First-principles data

Crystal & Space group & observed & Theory & Remark & Calculated band gap [eV] \\
\hline
Cu2Al2SeS3 & Pm & - & HSE06 hybrid DFT & - & 2.77 \\
Na2ErI4F & Immm & - & r2SCAN meta-GGA & 4f levels left out & 3.66 \\
wurtzite BeTe & - & BeTe (zincblende, F-43m): band gap 2.7 eV & HSE06 hybrid DFT & - & 2.89 \\
ZnCrO4 & Cmcm & - & r2SCAN+rVV10 & - & 2.19 \\
LiLaP & P63/mmc & - & BEEF-vdW & - & 0.00 \\
ZrNI & R-3m, No. 166 & - & HSE06 hybrid DFT & - & 1.48 \\
TiMgBi2O6 & I4mm, No. 107 & - & HSE06 hybrid DFT & - & 2.56 \\
NbTeSe & P3m1, No. 156 & - & optB86b-vdW & - & 0.00 \\
NpAcO4 & C2/m, No. 12 & - & r2SCAN meta-GGA & - & 0.61 \\
tetragonal MoBaO4 & - & optical gap 4.5 eV (scheelite, powder, ball-milled 5 h at 500 rpm, crystallite size 24 nm, UV-Vis absorption) & r2SCAN meta-GGA & - & 4.51 \\
O3-ScNaO2 & R-3m, No. 166 & - & evGW0 & - & 7.37 \\
Na4SiO4 & P-1, No. 2 & - & HSE06 hybrid DFT & - & 5.04 \\